Calculated properties

GePdTi in P-62m, #189 by GGA-PBEsol → volume 15 Å³ per atom [measured: volume = 15.52 Å³/atom (293 K, diffraction)]
Ba2As in Fm-3m by GGA-PBEsol (remark: without LO-TO splitting) → highest zone-center phonon frequency 127 cm⁻¹
AlCo3W2 in Cmmm, #65, -2.4% biaxial strain parallel to (001) by GGA-PBEsol → lowest optical phonon at the zone centre (negative if imaginary) 66.70 cm⁻¹
AgBHg2Te4 in I-4, #82 by PET-OMat-S (machine-learned potential) → shear modulus (Hill average) 16.03 GPa, Young's modulus (Hill average) 42.66 GPa, elastic constant C11 56.46 GPa, elastic constant C12 33.88 GPa, elastic constant C13 35.71 GPa, elastic constant C33 54.91 GPa
ZrTaC2 in P4mm, on the lattice of TiTaC2 by optB88-vdW → density of states within about 0.4 eV of the Fermi level 0.256 states/eV per atom
Al3InAsSb3 in Cm by r²SCAN → mean distance from In to its 4 nearest neighbours 2.773 Å, mean distance from Al to its 4 nearest neighbours 2.626 Å
Ba2GeO6Zr in Fm-3m, #225 by HSE → volume 13 Å³ per atom
TeZn in I4/m, #87 by Stillinger-Weber (force field) → highest zone-centre vibration of the computed cell 283.6 cm⁻¹
NbW4 in I4/mmm by HSE (remark: doubtful: it includes the strain energy of another functional's geometry) → formation energy -0.1 eV per atom
Zr6CdGa in Pm-3 by DFT-LDA → density of states within about 0.2 eV of the Fermi level 0.607 states/eV per atom
Mo2W in Cmcm, #63 by SCAN → density of states within about 0.2 eV of the Fermi level 0.498 states/eV per atom
Li3F2Cl in P-3m1 by PET-MAD-S 1.6 (machine-learned potential) → volume 11 Å³ per atom
AlPt2SbZr2 in I-42d, #122, at the lattice parameters of Zr2Ni2AlSb by GGA-PBEsol → lowest optical phonon at the zone centre (negative if imaginary) 112.1 cm⁻¹
Nb3W5 in I-4m2, #119 by r²SCAN → lattice constant a 4.540 Å, lattice constant c 12.83 Å, density 15.04 g/cm³, mean distance to the nearest neighbour 2.774 Å
GeSi4C5 in P3m1 by r²SCAN → volume 11 Å³ per atom
MnMoNbTa in Imm2, #44 by HSE → computed band gap 0.0 eV
C4HfNbV2 in P2/m, #10, at the lattice parameters of HfNbTi2C4 by GGA-PBEsol → computed band gap 0.0 eV
F5K2MoO in I4mm, #107 by GGA-PBEsol (remark: doubtful: two programs disagree under PBEsol) → hole mass (harmonic mean over directions) 7.551 m_e
SrAl2O4 in P6322, on the lattice of BaAl2O4 by HSE → computed band gap 5.0 eV [measured: unstrained SrAl2O4 (P21): band gap = 6.5 eV]
BaN2Si in I-42d, #122 by r²SCAN → static dielectric constant 24
Cu4NiPd in P4/mmm, #123 by GGA-PBEsol → resistivity times mean free path, ρλ (in the basal plane) 7.000 10⁻¹⁶ Ω m², Poisson's ratio (Hill average) 0.367, longitudinal speed of sound in a polycrystal 5.078 km/s, transverse speed of sound in a polycrystal 2.328 km/s, elastic Debye temperature 343.8 K
GaP2SrTl in C2/m, #12 by GGA-PBEsol (remark: doubtful: it relaxed to a cell whose proportions differ from the given one's by over 8%) → formation energy -0.5 eV per atom
Cu3Au-type Ir3Zr by DFT-LDA → density of states within about 0.2 eV of the Fermi level 0.676 states/eV per atom, mean Fermi velocity 5.325 10⁵ m/s
Cu2In2S2Se3Zn in Cm, #8 by SCAN+rVV10 (remark: doubtful: it includes the strain energy of another functional's geometry) → formation energy -0.6 eV per atom
N2Y3 in R-3m, #166 by r²SCAN → resistivity times mean free path, ρλ (along c) 92.37 10⁻¹⁶ Ω m²
Cu2Ga2SeTe3 in C2, #5 by r²SCAN → mean distance from Se to its 4 nearest neighbours 2.449 Å, mean distance from Te to its 4 nearest neighbours 2.603 Å
Gd3RbS6Tl2 in C2/m, #12 by r²SCAN → volume 27 Å³ per atom
GeN2Na2 in I4/mmm, #139 by GAM → volume 17 Å³ per atom
B2Cu2S3Se in C2, #5 by PET-OMat-S (machine-learned potential) → bulk modulus 107 GPa
Co4ScZn in F-43m, #216, +4.5% strain along the [111] axis, no transverse cell relaxation by r²SCAN+rVV10 → density of states within about 0.2 eV of the Fermi level 0.910 states/eV per atom, spin polarisation near the Fermi level -48.43 %, largest spin moment on one atom 1.798 μB, energy relative to the unstrained cell 16.63 meV/atom, uniaxial stress, positive in tension 8.974 GPa
CoGaMn2 in P4mm, #99 by HSE (remark: doubtful: it relaxed to a cell whose proportions differ from the given one's by over 8%) → density of states within about 0.2 eV of the Fermi level 0.263 states/eV per atom, spin polarisation near the Fermi level -14.09 %, largest spin moment on one atom 4.399 μB
Cs2Li4PSb in Pmm2, #25 by PBEsol+D4 → lowest optical phonon at the zone centre (negative if imaginary) 29.26 cm⁻¹